Simulation summary

- Al2GaInN6Y2 in P1: LDA (remark: doubtful: it includes the strain energy of another functional's geometry) energy relative to the composition-weighted average of YGaAlN3 and YInAlN3 in their Cm forms -1.442 meV per atom
- NdGaO3 in R-3c: PBEsol average volume per atom 11.3 Å³/atom; vs lab value: NdGaO3 (Pnma): volume = 11.44 Å³/atom (diffraction)
- MgPb4SnSe4S2 in P2/m: LDA formation energy from the elements -0.71 eV per atom
- IrPd3(010) slab in P2_1/m, film thickness 5.8 Å: PW91 density of electronic states g(E) within roughly 0.2 eV on either side of the Fermi level 1.865 states/eV per atom
- Ni in Fm-3m, (001) surface, 8.7 Å film: revPBE (remark: doubtful: it includes the strain energy of another functional's geometry) surface formation energy 2.05 J m⁻²; vs lab value: Ni (Fm-3m): mean surface energy = 2.28 J/m²
- LiRuIn2 in Fm-3m, neutral Ru vacancy, 32-atom cell: PBEsol mean radial shift ⟨Δr⟩ of the defect's first neighbours (negative if inward) -0.020 Å, maximum change in position of a host atom 0.059 Å
- CaCdGeP2(11-20) slab in P6_3mc, film thickness 7.9 Å: PBE0+D3(BJ)-ATM (remark: doubtful: the step to a band edge, which was taken from another method's bands, may not hold here) EA 4.32 eV
- M'-YTaO4 in P2/c: PBEsol calculated bandgap energy 3.97 eV; vs lab value: optical gap = 5.1 eV (at an unstated temperature, from absorption and luminescence, on a powder)
- PtS2Se2Zr in P3m1, substitutional vanadium impurity at the zirconium site, 1 in every 4 substituted: rev-vdW-DF2 density of electronic states g(E) within roughly 0.4 eV on either side of the Fermi level 0.261 states/eV per atom, spin polarisation in the vicinity of the Fermi level 49.04 %, total magnetic moment per cell 1.205 μB, largest local magnetic moment (spin contribution) 1.268 μB
- ClKO3 phase II(11-20) slab, film thickness 14.3 Å: PBEsol EA 1.25 eV
- S4SnV in P2/m, ultrathin sheet, number of layers: 1: r2SCAN density of electronic states g(E) within roughly 0.2 eV on either side of the Fermi level 0.327 states/eV per atom, spin polarisation in the vicinity of the Fermi level 82.74 %, largest local magnetic moment (spin contribution) 1.052 μB
- Ba3CdF8 in Pm, substitutional lanthanum impurity at the barium site (La_Ba) (site 1 of 3), 1 in every 6 substituted: PBEsol calculated maximum gap around the Fermi energy 4.071 eV, calculated energy gap between occupied and unoccupied states 0.000 eV
- Al8In2N12ScY in Cm: PBE average volume per atom 12.2 Å³/atom
- GeTe in P63/mmc, (10-10) surface, 7.4 Å film: PW91 (remark: doubtful: the gap is so narrow that the bands may be crossed or inverted) calculated bandgap energy 0.10 eV; vs lab value: bulk GeTe (amorphous): optical gap = 0.7 eV (amorphous)
- ScInN2 in C2/m: WC calculated lowest direct band-gap energy E_dir 1.429 eV
- GaS in P-6m2, ultrathin sheet, number of layers: 1: r2SCAN+D3(BJ) average nearest-neighbour interatomic distance 2.327 Å, geometric thickness (center to center of the outermost atoms) 4.588 Å, cell parameter a 3.575 Å
- PdZrWS6 in Cm: PET-MAD-S 1.6 (machine-learned potential) (remark: doubtful: it includes the strain energy of another functional's geometry) formation energy from the elements -0.90 eV per atom
- As4Ga4InSb(11-20) slab in R3m, film thickness 6.2 Å: PET-OMat-S+D3(BJ) (machine-learned potential) surface formation energy 0.72 J m⁻²
- rock-salt SnTe in Fm-3m, (001) surface, 15.7 Å film: HSE06 EA 3.67 eV; vs lab value: SnTe (cubic, Fm-3m): electron affinity = 4.5 eV (298 K)
- rutile HfO2(100) slab, film thickness 9.7 Å: PBE EA 3.51 eV; vs lab value: HfO2 (phase not stated): electron affinity = 2.5 eV
- SiSn in R-3m, substitutional aluminum impurity at the silicon site (Al_Si), 1 in every 14 substituted: PBE (remark: doubtful: it includes the strain energy of another functional's geometry) energy of substitution 0.34 eV
- Fe3Sn in Fm-3m: r2SCAN density of electronic states g(E) within roughly 0.4 eV on either side of the Fermi level 0.776 states/eV per atom, spin polarisation in the vicinity of the Fermi level -56.29 %, largest local magnetic moment (spin contribution) 2.779 μB; vs lab value: Fe3Sn (D0_19, P63/mmc): ordered moment = 2.27 μB (for Fe, 77 K)
- AlAsIn2P2 in P3m1: LDA (remark: doubtful: it includes the strain energy of another functional's geometry) formation energy from the elements -0.29 eV per atom
- CoNiPt6Si8 in Cm: PBEsol average volume per atom 14.1 Å³/atom